Simulation summary

At the PBE+U level, Ba4Cr5O14Sr (P-3m1) shows a ΔEf of -2.64 eV atom⁻¹.
At the PBEsol level, C5Ta3Ti2 (I4/mmm) shows a ΔEf of -0.80 eV atom⁻¹.
At the PBE level, Ta2WPtSe8 (P3m1) (remark: doubtful: it includes the strain energy of another functional's geometry) shows a ΔEf of -0.49 eV atom⁻¹.
According to PBE, ordered Ga0.5Al0.5N (F-43m) has a ΔEf of -0.92 eV atom⁻¹.
According to PBE, ScY (R-3m) has a ΔEf of 0.07 eV atom⁻¹.
According to LAK, In2AlGaSb3As (Amm2) has a ΔEf of -0.31 eV atom⁻¹.
At the SevenNet-0 (machine-learned potential) level, GeHfO8Si2 (Immm) shows a ΔEf of -2.50 eV atom⁻¹.
According to PET-OMAD-S (machine-learned potential), ordered In0.75Ga0.25P (P3m1) has a ΔEf of -0.22 eV atom⁻¹.
According to LDA, Br7Ga4 (R-3m) has a ΔEf of -0.95 eV atom⁻¹.
At the PET-OMat-S (machine-learned potential) level, HfPd3 (R-3m) shows a ΔEf of -0.87 eV atom⁻¹. When HfPd3 (P63/mmc) is measured, the formation enthalpy is -354 kJ/mol (powder, direct synthesis calorimetry).
At the SevenNet-0 (machine-learned potential) level, NiAuSn8 (C222) shows a ΔEf of -0.13 eV atom⁻¹.
At the LDA level, a nanosheet of P5Sn shows a ΔEf of 0.55 eV atom⁻¹.
According to PBEsol, Ge2Ni5Pd3Si2 (P3m1) has a ΔEf of -0.44 eV atom⁻¹.
According to r2SCAN, Ag3AsO3 (R3c) (remark: doubtful: it includes the strain energy of another functional's geometry) has a ΔEf of -0.66 eV atom⁻¹.
According to MACE-MPA-0 (machine-learned potential), C2PTa (P3m1) (remark: doubtful: it includes the strain energy of another functional's geometry) has a ΔEf of 0.38 eV atom⁻¹.
According to revPBE, C2GeSnV2 (P3m1) (remark: doubtful: it includes the strain energy of another functional's geometry) has a ΔEf of 0.32 eV atom⁻¹.
According to SCAN, ordered Hf0.5Ti0.5Si (P21/m) (remark: doubtful: it includes the strain energy of another functional's geometry) has a ΔEf of -0.78 eV atom⁻¹.
According to PBE+U, FMnO3V (Cmcm) has a ΔEf of -2.38 eV atom⁻¹.
At the PET-OMat-S (machine-learned potential) level, Co3Au (Pm-3m) shows a ΔEf of 0.15 eV atom⁻¹.
According to PET-MAD-S 1.6 (machine-learned potential), Al2AsGaP2 (Imm2) has a ΔEf of -0.62 eV atom⁻¹.
According to r2SCAN+D3(BJ), Cl2GeSb2Si (Pmm2) has a ΔEf of 0.03 eV atom⁻¹.
At the LAK level, CNa2O7SbSn (P21/m) (remark: doubtful: it includes the strain energy of another functional's geometry) shows a ΔEf of -1.70 eV atom⁻¹.
At the AM05 level, LaLuNb2O8 (I-4) shows a ΔEf of -3.25 eV atom⁻¹.
At the PBE+U level, F7KNiTi (Cmcm) shows a ΔEf of -3.18 eV atom⁻¹.